* orthorhombic Al2GaSr2Ge [Pmm2], neutral point defect V_Ge, 24-site supercell: GGA-PBEsol average outward displacement of the defect's nearest neighbors -0.118 Å, largest displacement magnitude among host-lattice atoms 0.153 Å
* A15 AlMo3 [Pm-3n], neutral point defect H_i, 32-site supercell: GGA-PBE average DOS within approximately ±0.4 eV of the Fermi level 0.455 states/eV per atom
* trigonal Al6NiCo2Ru3 [P-3m1], (10-10) surface, 7.1 Å thick layer: GGA-PBEsol average DOS within approximately ±0.2 eV of the Fermi level 0.820 states/eV per atom, spin polarization near EF -27.79 %, largest atomic spin magnetic moment 1.066 μ_B
* orthorhombic ordered Zr0.5Ti0.5Sn [Pmn2_1], (100) surface, 6.3 Å thick layer: GGA-PBEsol average DOS within approximately ±0.2 eV of the Fermi level 0.771 states/eV per atom
* monoclinic ordered GaTe0.25Se0.5S0.25 [P2/m], 2D sheet, 1-layer-thick film: PBE0@PBE (remark: doubtful) electron affinity χ 3.48 eV
* GeSb2SeTe3 [R3m], Cl substituting for Se, under -1.5% of biaxial strain in the (0001) plane (on the ordered crystal's own axes), 1 in 4: LDA (remark: doubtful: it includes the strain energy of another functional's geometry) substitution energy -0.29 eV
* cubic Cd4Au3AgSb4 [P-43m]: PET-OMAD-S (machine-learned potential) V/N 23.5 A^3/atom
* SnSe2O6 [P21/c]: GGA-PBEsol V/N 15.1 A^3/atom
* rock-salt ScN, (001) surface, 4.5 Å thick layer: optB88-vdW electron affinity χ 2.78 eV
* monoclinic Al2Ga2N3P [Cm], neutral point defect V_N (site 3 of 3), 32-site supercell: GGA-PBE (remark: doubtful) average DOS within approximately ±0.4 eV of the Fermi level 0.097 states/eV per atom
* L21 Ru2AlTi, (110) surface, 4.3 Å thick layer: r²SCAN average DOS within approximately ±0.2 eV of the Fermi level 1.002 states/eV per atom
* tetragonal MoCaO4 [I4_1/a], (001) surface, 13.8 Å thick layer: HSE06@PBE electron affinity χ 3.29 eV
* GeSiO4 [Cmmm], (010) surface, 6.1 Å film: GGA-PBEsol electron affinity χ 5.44 eV
* monoclinic ReTaSi4 [C2/m], (100) surface, 7.9 Å thick layer: WC average DOS within approximately ±0.2 eV of the Fermi level 0.572 states/eV per atom
* brucite-type H2CdO2, neutral point defect V_Cd, 30-atom supercell, referenced to the pure elements: PBE+D3(BJ) E_form 5.44 eV
* orthorhombic ordered Hf0.25Zr0.5Ti0.25O2 [C222]: GGA-PBEsol conduction-band effective mass 0.83 m0
* orthorhombic Ti2Cu2Rb2P3N [Fmm2]: rev-vdW-DF2+U (remark: doubtful: it includes the strain energy of another functional's geometry) mixing energy relative to RbCuTiN2 and RbCuTiP2 in the P-4m2 structure -23.67 meV per atom
* monoclinic ordered W0.5Mo0.5O3 [Pm], 2D sheet, 1-layer-thick film: HSE06@PBE (remark: doubtful) electron affinity χ 6.56 eV
* B1 HfC, point defect Zr_Hf, 1 in every 16 substituted: LDA average DOS within approximately ±0.4 eV of the Fermi level 0.147 states/eV per atom
* Se [P3121], neutral Se vacancy, 27-atom cell, from the pure elements: r2SCAN+D3(BJ) (remark: doubtful: it relaxed to a cell whose proportions differ from the given one's by over 8%) E_form 1.42 eV
* monoclinic V3Al3C4O4 [Pm], neutral point defect v_O (next to 3 V), 28-atom supercell, referenced to the pure elements: optB88-vdW (remark: doubtful: it includes the strain energy of another functional's geometry) E_form 5.17 eV
* InSe [R3m], sheet, 2 layers: LAK electron affinity χ 4.15 eV; vs measured: InSe (layered, R3m): electron affinity 4.45 eV (few layers)
* hexagonal WSeS [P-6m2], point defect As_S (site 1 of 2), 1 in every 12 substituted: PBE+D3(BJ) lattice parameter along the a axis 3.222 Å, unit cell dimension c 24.82 Å, ⟨dNN⟩ (dopant site, 3-fold coordination) 2.537 Å, ΔV_atom/V_atom 0.045 %
* rhombohedral ordered In0.5Al0.5As0.5Sb0.5 [R3m], point defect P_As, 1 in every 7 substituted: PBE+D3 substitution energy 0.00 eV